Simulation summary

compound, symmetry, system, functional, remark, result, expt.
Sc4P3S, Cmmm, -, vdW-DF-C09, -, calculated VBM–CBM gap 0.0 eV, -
Mg2ZnAs2, "Ibam, orthorhombic", +1.5% uniaxial strain along [001], PET-OMAD-S (machine-learned potential), -, ΔE vs. the undeformed cell 0.745 meV atom⁻¹; uniaxial tensile stress (negative in compression) 0.831 GPa, -
LiMn2Rh3, "P4/mmm, tetragonal", -, PBEsol+DMFT, -, calculated VBM–CBM gap 0.0 eV, -
PuAl2, "Cmmm, orthorhombic", -, HISS, -, calculated VBM–CBM gap 0.0 eV, "PuAl2 (MgCu2 type, Fd-3m): band gap = 0 eV (metallic, no gap)"
In2GaAl2BAs6, "P1, triclinic", P1 order with 60% unlike pairs, r2SCAN, -, ΔH_f -0.3 eV atom⁻¹, -
VPt2Se5Te, "P3m1, trigonal", -, LDA, doubtful: it includes the strain energy of another functional's geometry, ΔH_f -0.4 eV atom⁻¹, -
γ-MgH2, "Pbcn, orthorhombic", -, WC, -, m_h* (harmonic average over directions) 1.099 m0, -
Fe3Pd3Ni2, "Pmmm, orthorhombic", -, SevenNet-0 (machine-learned potential), -, ΔH_f 0.0 eV atom⁻¹, -
ordered Ga0.8Al0.2P, "I-4m2, tetragonal", at 6 GPa, r2SCAN, -, calculated lowest direct bandgap 1.754 eV, -
Cs2NaVI6, "P-3m1, trigonal", +3% shear strain between [1-100] and [0001], MS0, -, spin polarisation near the Fermi level 99.97 %; largest local magnetic moment (spin contribution) 2.016 Bohr magnetons, -
CeNiMg, P-62m, -, SevenNet-l3i5 (machine-learned potential), -, bulk modulus B_0 62 GPa, -
rhodochrosite (MnCO3), R-3c, -, r2SCAN, -, net spin moment 0.0 μB per atom, -
SrMgO4, "C2, monoclinic", -, r2SCAN, -, bulk modulus B_0 105 GPa, -
Pt5PbP, "P4/mmm, tetragonal", "+2.4% biaxial strain in the (110) plane, other dimensions held", r2SCAN+rVV10, -, calculated VBM–CBM gap 0.0 eV, -
GaAl2N3, "Imm2, orthorhombic", -, HSE06, -, calculated lowest direct bandgap 4.606 eV; 50th-percentile optical transition energy 9.789 eV, "GaAl2N3 (alloy, P63mc): band gap = 4.87 eV (film, optical transmittance and reflectance)"
La2Pd, "Pnma, orthorhombic", -, PBEsol, -, atomic volume 28 Å³/atom, -
TaMoNiAl9, "R3, rhombohedral", -, PET-OMat-S (machine-learned potential), -, bulk modulus B_0 123 GPa, -
ordered CrSCl0.5I0.5, "Pmm2, orthorhombic", -, r2SCANh, -, net spin moment 1.0 μB per atom, -
AsSbSeTe2, -, isolated sheet, HSE06@PBE, -, calculated VBM–CBM gap 0.9 eV, -
MoWGe4, F222, -, r2SCAN, -, ΔH_f 0.1 eV atom⁻¹, -
MgPbBi2, P4/mmm, -, r2SCAN, -, calculated VBM–CBM gap 0.0 eV, -
SnCl2F, I4/mmm, at 2 GPa, PBEsol, -, electron band mass 0.25 m0, -
Co4NiAl3, P4mm, -, WC, -, density of states within about 0.2 eV of the Fermi energy 0.583 states/eV per atom; spin polarisation near the Fermi level -24.33 %; largest local magnetic moment (spin contribution) 1.752 Bohr magnetons, -
Fe2CoPd3Ni2, "R3m, rhombohedral", at 1.5 GPa, r2SCAN, -, atomic volume 13 Å³/atom, -
Hf3VO8, "R-3m, rhombohedral", -, HSE06, -, net spin moment 0.1 μB per atom, -
CuAlBr4, "I-4, tetragonal", -, r2SCAN-L, doubtful, m_h* (harmonic average over directions) 3.718 m0, -
SbInF6, "R-3, rhombohedral", -, PBEsol, doubtful: it relaxed to a cell whose proportions differ from the given one's by over 8%, calculated lowest direct bandgap 3.404 eV, -
Ga2S2Te, I41md, "+1% uniaxial strain along [100], other dimensions held", PBEsol, doubtful, m_h* (harmonic average over directions) 0.517 m0, -
Hf2PdSb3, "P-4m2, tetragonal", -, BLYP, -, ΔH_f -0.4 eV atom⁻¹, -
Sr2Ru2CP2, C2/m, -, MS-B86bl, -, density of states within about 0.2 eV of the Fermi energy 0.472 states/eV per atom, -
In2AsP, Pmc21, -, GFN1-xTB (tight binding), -, atomic volume 27 Å³/atom, -
tetragonal CHN, -, at 3 GPa, MGGAC, -, electron band mass 1.46 m0, -